First-principles data

Within PET-OMat-S (machine-learned potential), neutral Vac_{La} in Al₄Nb₂La (space group I4/mmm) (28-atom cell, from the pure elements) is found to have a formation energy of 2.81 eV.
Within HSE06 hybrid DFT, the Cd₂Ca(101̄0) surface (space group P6₃/mmc) (15.4 Å film) (remark: doubtful: it includes the strain energy of another functional's geometry) is found to have a surface energy of 0.69 J/m².
Cu_{Mn} (site 3 of 3) in RhMn₃La₂P₄ (space group P4̄m2) (1 in 9) was studied in HSE06 hybrid DFT, where its spin polarisation near the Fermi level equals -11.46 % and its largest spin moment on one atom equals 4.246 μB.
Within DFT (PBEsol), Co₄FeGe (space group C2/m) is found to have a formation energy of -0.07 eV per atom.
Within r2SCAN meta-GGA, ZnCoLa (space group P6̄2m) is found to have a lattice constant a of 7.121 Å, a lattice constant c of 3.906 Å, a density of 7.646 g/cm³, a mean distance to the nearest neighbour of 2.714 Å and a shortest distance between two atoms of 2.516 Å.
Neutral Va_{V} (site 2 of 3) in Rh₅V₃ (space group Amm2) (32-atom cell) was studied in DFT (PBEsol), where its density of states within about 0.4 eV of the Fermi level equals 1.031 states/eV per atom, its spin polarisation near the Fermi level equals 1.50 %, its net spin moment of the cell equals 1.819 μB and its largest spin moment on one atom equals 0.562 μB.
Within GW (G0W0 from r2SCAN), Bi₂SrO₆ (space group P3̄1m) is found to have a computed widest gap near the Fermi level of 3.120 eV and a computed gap between filled and empty levels of 3.120 eV. When it is measured, the optical gap is 1.93 eV (diffuse reflectance).
the AlGa₄P₄As(100) surface (space group I4̄m2) (5.8 Å film) was studied in HSE06 hybrid DFT, where its mean distance to the nearest neighbour equals 2.356 Å, its distance between the film's outermost nuclei equals 4.479 Å and its shortest distance between two atoms equals 2.320 Å.
the Ni₂Cr(001) surface (space group I4/mmm) (16.0 Å film) was studied in DFT-LDA, where its surface energy equals 3.04 J/m².
The (001) surface of monoclinic CsSnCl3 (space group P21/c) (15.3 Å film) was studied in DFT (PBEsol), where its electron affinity equals 3.15 eV. In the lab, CsSnCl3 (Pm-3m) shows an electron affinity of 3.47 eV (film, IPES aligned with DFT DOS).
Within HSE06 hybrid DFT, Al₂Ga₄Ag₆Se₉S₃ (space group P1) is found to have a computed band gap of 1.93 eV.
Within DFT-LDA, Ir_{Sr} in tetragonal HfSrO₃ (1 in 6) (remark: doubtful: it includes the strain energy of another functional's geometry) is found to have a substitution energy of 11.34 eV.
Within HSE06 hybrid DFT, the SnPtS(100) surface (space group Pca2₁) (15.3 Å film) is found to have a computed smallest direct gap of 0.507 eV.
Within r2SCAN meta-GGA, the Sn₂Ag₃Au₄(100) surface (space group C2/m) (13.1 Å film) is found to have a work function of 4.39 eV.
Within HSE06 hybrid DFT, Al_{Ga} in Ga₃Zr₅ (space group P6₃/mcm) (16.7% Al) is found to have a density of states within about 0.4 eV of the Fermi level of 0.656 states/eV per atom.
Within r2SCAN meta-GGA, CoCdC₂O₆ (space group R3̄) is found to have a largest spin moment on one atom of 2.668 μB.